* Cs2Ca2SbBi [P4mm]: GGA-PBEsol V/N 42.7 Å³ per atom
* alpha-quartz SiO2 [P3221], at 3 GPa: TPSS V/N 12.4 Å³ per atom [measured: SiO2 (P3121) at ambient pressure: volume 12.62 Å³/atom (diffraction)]